Computed values

Formula  Space group  Case  Functional  Remark  Result  lab value
Zr4V3CrGe4  C2/m  at 15 GPa  optPBE-vdW  -  density of states within about 0.4 eV of the Fermi level 0.496 states/eV per atom  -
Bi2PdSn  Cmmm, orthorhombic  -  LDA  -  energy of formation 0.0 eV/atom  -
C2SiTa2Zr  P63mc, hexagonal  on the lattice of ZrTa2AlC2  r2SCAN  -  phonon-limited resistivity at 300 K 82 μΩ cm  -
Au4Ba2InMgZn4  C2/m, monoclinic  -  PBEsol  -  lowest optical phonon at the zone centre (negative if imaginary) 42.19 cm⁻¹  -
Mo4PdSi5  P4/mmm  -  HSE06  -  volume 14 Å³/atom  -
S2SeTe2Zn5  R3m, rhombohedral  +0.5% uniaxial strain along [1-100]  Stillinger-Weber (force field)  -  lowest optical phonon at the zone centre (negative if imaginary) 42.48 cm⁻¹  -
thallium tantalum selenide  I-43m, cubic  on the lattice of Tl3TaS4  HSE06  -  calculated smallest direct gap 2.730 eV  -
Sr2GeTe5  Cm  -  PET-OMat-S (machine-learned potential)  -  highest zone-centre vibration of the computed cell 193.1 cm⁻¹  -
CNVW  Pmn21, orthorhombic  on the lattice of NbWCN  r2SCAN  doubtful  electron-phonon coupling constant λ 0.090; electrons' mean free path at 300 K 21.69 nm  -
beta-cristobalite-type GeO2  I-42d  +2% biaxial strain in the (001) plane  HSE06  -  calculated smallest direct gap 5.956 eV  unstrained GeO2 (rutile, P42/mnm): band gap 4.6 eV (single crystal, spectroscopic ellipsometry)
potassium tin tribromide  R3c, rhombohedral  -  r2SCAN0  -  calculated band gap 4.1 eV  -
Cu2GaMg  P4/mmm, tetragonal  +3.6% shear strain between [100] and [001]  SevenNet-l3i5 (machine-learned potential)  -  lowest optical phonon at the zone centre (negative if imaginary) 104.6 cm⁻¹  -
C4Si3Ti  P-4m2, tetragonal  at 8 GPa  WC  -  volume 11 Å³/atom  -
Si2WZr  P21/m, monoclinic  -  PET-OMat-S (machine-learned potential)  -  lowest optical phonon at the zone centre (negative if imaginary) 111.4 cm⁻¹  -
AlAsSiSe  P3m1  -  rev-vdW-DF2  -  hole mass (harmonic mean over directions) 0.328 m_e; shear modulus (Hill average) 19.06 GPa; Young's modulus (Hill average) 47.50 GPa; elastic constant C11 112.9 GPa; elastic constant C12 25.59 GPa  -
Hf2MnN  Cmcm, orthorhombic  -  r2SCAN  without LO-TO splitting  top optical phonon 521 cm-1  -
L12 Pt3Zn  -  on the lattice of MnPt3  AM05+SOC  -  density of states within about 0.2 eV of the Fermi level 0.935 states/eV per atom  -
Au2InPd2  C2/m, monoclinic  on the lattice of Au2Cu2In  HSE06  -  calculated band gap 0.0 eV  -
CdCs2S2  Ibam, orthorhombic  -0.8% biaxial strain in the (010) plane  PBEsol  -  lowest optical phonon at the zone centre (negative if imaginary) 41.21 cm⁻¹; mean electronic relative permittivity 4.226; long-wavelength refractive index (mean over directions) 2.056  -
Ca4Mn4Sn3Ge  I4mm  -  r2SCAN  not the ground state  density of states within about 0.4 eV of the Fermi level 0.425 states/eV per atom; spin polarisation near the Fermi level -18.81 %; largest spin moment on one atom 4.235 μB  -
MnPtZr  P4/nmm, tetragonal  -  MS2  not the ground state  density of states within about 0.2 eV of the Fermi level 0.775 states/eV per atom; spin polarisation near the Fermi level -47.60 %; largest spin moment on one atom 3.996 μB  -
AlCo2Si2  P-3m1, trigonal  -  r2SCAN  -  lowest optical phonon at the zone centre (negative if imaginary) 222.5 cm⁻¹  -
C4CuN3  Ima2, orthorhombic  -  GAM  doubtful: it includes the strain energy of another functional's geometry  energy of formation 0.3 eV/atom  -
BaSn2Te4Tl2  C2/m, monoclinic  +3% uniaxial strain along [010], other dimensions held  r2SCAN  -  mean distance to the nearest neighbour 3.095 Å; shortest distance from Ba to its first shell of neighbours 3.444 Å; longest distance from Ba to its first shell of neighbours 3.523 Å  -